{"formula": "Ag3PS4", "sg": "I-42m, no. 121", "xc": "r²SCAN", "mean electron mass [m_e]": 0.23}
{"formula": "Ag2CaNI", "sg": "P4/mmm", "xc": "GGA-PBE", "volume [Å³/atom]": 21}
{"formula": "Cr7MoN8", "sg": "Cm, no. 8", "xc": "GGA-PBE", "remark": "doubtful", "density of states within about 0.4 eV of the Fermi level [states/eV per atom]": 0.625}
{"formula": "wurtzite InP", "sg": "P6_3mc, no. 186", "xc": "PET-OMAD-S (machine-learned potential)", "elastic constant C44 [GPa]": 26.20}
{"formula": "HfTaCSi", "sg": "R3m, no. 160", "xc": "GGA-PBEsol", "energy of formation [eV/atom]": -0.6}
{"formula": "Sn2GePb", "sg": "P-4m2, no. 115", "xc": "GGA-PBEsol", "energy of formation [eV/atom]": 0.1}
{"formula": "LuY2N3", "sg": "P-3m1, no. 164", "xc": "MACE-MPA-0 (machine-learned potential)", "energy of formation [eV/atom]": -1.8}
{"formula": "GaAlSb2", "sg": "Cm, no. 8", "case": "Cm chemical order, 39% hetero-pairs", "xc": "r²SCAN", "energy relative to the Cm order with 56% unlike pairs [meV/atom]": -0.829}
{"formula": "GeSi2C2Sn", "sg": "Imm2, no. 44", "case": "+1.5% biaxial strain parallel to (010)", "xc": "PET-OMat-S (machine-learned potential)", "energy relative to the unstrained cell [meV/atom]": 5.539, "mean in-plane stress, positive in tension [GPa]": 3.767}
{"formula": "BaSnZr2O6", "sg": "Amm2, no. 38", "xc": "BLYP", "calculated smallest direct gap [eV]": 3.494}
{"formula": "rock-salt CrN", "observed": "Young's modulus 400 GPa (B1-NaCl); CrN (Fm-3m): C11 540 GPa (film, X-ray diffraction strain analysis of a polycrystalline coating), Poisson's ratio 0.22 (film)", "xc": "PET-OMat-S (machine-learned potential)", "remark": "not the ground state", "shear modulus (Hill average) [GPa]": 134.8, "Young's modulus (Hill average) [GPa]": 328.9, "elastic constant C11 [GPa]": 446.7, "elastic constant C12 [GPa]": 70.74, "elastic constant C44 [GPa]": 107.6, "Poisson's ratio (Hill average)": 0.220}
{"formula": "beta-Ga2O3", "case": "+2.4% biaxial strain parallel to (001)", "xc": "GFN1-xTB (tight binding)", "energy relative to the unstrained cell [meV/atom]": 9.887, "mean in-plane stress, positive in tension [GPa]": 5.675}